* InAl<sub>3</sub>As<sub>4</sub> [Pmm2]: DFT (PBEsol) calculated smallest direct gap 1.177 eV
* Sn2PtS3Se3 [P3m1], +1.2% uniaxial strain along [0001]: HISS calculated smallest direct gap 2.115 eV
* Cs<sub>4</sub>Au<sub>2</sub>PBi [Amm2]: HISS calculated smallest direct gap 1.764 eV
* Li<sub>2</sub>HgSiSe<sub>2</sub>Te<sub>2</sub> [Fmm2], +1.2% shear, axes [010] and [100]: DFT (PBEsol) calculated smallest direct gap 0.506 eV
* Na<sub>2</sub>Ge<sub>2</sub>O<sub>5</sub> [C2/m]: hybrid DFT (HSE06) calculated smallest direct gap 3.947 eV
* HgSb<sub>2</sub>Se<sub>2</sub>Cl<sub>2</sub> [C2/m], ε<sub>biax</sub> = +2.4% in the (001) plane, all other strains zero: r²SCAN+D3(BJ) calculated smallest direct gap 1.359 eV
* Ga<sub>3</sub>AlAsSb<sub>3</sub> [Pmm2], under biaxial strain of +2.4% in the (100) plane: hybrid DFT (HSE06) calculated smallest direct gap 0.501 eV, energy relative to the unstrained cell 12.76 meV/atom, mean in-plane stress, positive in tension 2.901 GPa
* Hf<sub>2</sub>SnGeO<sub>8</sub> [Cmm2]: hybrid DFT (HSE06) calculated smallest direct gap 4.333 eV
* RbIBr<sub>2</sub> [R-3m], at the lattice parameters of KIBr<sub>2</sub>: DD-RSH-CAM calculated smallest direct gap 4.832 eV
* Li<sub>3</sub>SbSe<sub>4</sub> [I-42m]: DFT (LDA) calculated smallest direct gap 1.432 eV
* Hf<sub>3</sub>SnO<sub>8</sub> [C2/m]: hybrid DFT (HSE06) calculated smallest direct gap 4.511 eV
* Na<sub>4</sub>Au<sub>2</sub>PAs [Amm2]: hybrid DFT (HSE06) calculated smallest direct gap 0.800 eV
* HgZnSeTe [Cc]: hybrid DFT (HSE06) calculated smallest direct gap 0.875 eV, hole mass (harmonic mean over directions) 0.155 m_e
* InAl<sub>5</sub>N<sub>4</sub>As<sub>2</sub> [R3]: HSE12 calculated smallest direct gap 2.675 eV
* baddeleyite-type TaNO: hybrid DFT (HSE06) calculated smallest direct gap 3.379 eV [experiment: smallest direct gap = 2.67 eV (powder, optical)]
* SiGe [P-6m2]: hybrid DFT (HSE06) calculated smallest direct gap 1.185 eV
* Pb<sub>3</sub>ZnSTe<sub>2</sub>Se [Pm], -1.2% axial strain in the [001] direction: GLLB-SC calculated smallest direct gap 1.565 eV
* TlHBr [Immm]: hybrid DFT (HSE06) calculated smallest direct gap 3.398 eV
* wurtzite GaAs [P63mc], -1.5% biaxial strain in the (11-20) plane, other dimensions held: SCAN0 calculated smallest direct gap 2.212 eV [experiment: unstrained GaAs (F-43m): band gap = 1.43 eV (bulk)]
* Mg2Zn2Se3Te [Cm]: hybrid DFT (HSE06) calculated smallest direct gap 2.427 eV
* LaSH [P-6m2]: DFT (LDA) calculated smallest direct gap 2.198 eV
* HfPt<sub>2</sub>S<sub>2</sub>Se<sub>4</sub> [P3m1]: HSE06+D3(BJ) calculated smallest direct gap 1.521 eV
* chalcopyrite AgGaS<sub>2</sub>, ε<sub>biax</sub> = -4.5% in the (001) plane, all other strains zero: optB88-vdW calculated smallest direct gap 1.261 eV [experiment: unstrained AgGaS2 (I-42d): band gap = 2.7 eV (300 K, thermal gap)]
* YAlO<sub>2</sub>S [P4mm]: vdW-DF3-opt2 calculated smallest direct gap 3.445 eV
* AgZnAsS<sub>4</sub> [I-4]: DD-RSH-CAM calculated smallest direct gap 3.224 eV
* Al<sub>3</sub>BN<sub>2</sub>P<sub>2</sub> [Pm]: revM06 calculated smallest direct gap 2.219 eV
* CaLa2TiO6 [R3], on the lattice of CaLa2HfO6: DFT (r2SCAN) calculated smallest direct gap 3.881 eV
* NaAgAu<sub>2</sub>Se<sub>2</sub> [C2/m]: r²SCAN+D3(BJ)-ATM calculated smallest direct gap 1.893 eV
* Cd<sub>2</sub>SiO<sub>4</sub> [I4/mmm], at the lattice parameters of Sr<sub>2</sub>SiO<sub>4</sub>: HISS calculated smallest direct gap 3.755 eV
* pyrite-type PtAs<sub>2</sub>: rev-vdW-DF2 calculated smallest direct gap 0.956 eV
* InSbGeSe4 [R3m]: hybrid DFT (HSE06) calculated smallest direct gap 0.945 eV
* BaMoO<sub>4</sub> [I4<sub>1</sub>/a], at the lattice parameters of PbMoO<sub>4</sub>: DFT (r2SCAN) calculated smallest direct gap 4.512 eV [experiment: unstrained BaMoO4 (scheelite, I41/a): optical gap = 4.5 eV (powder, ball-milled 5 h at 500 rpm, crystallite size 24 nm, UV-Vis absorption)]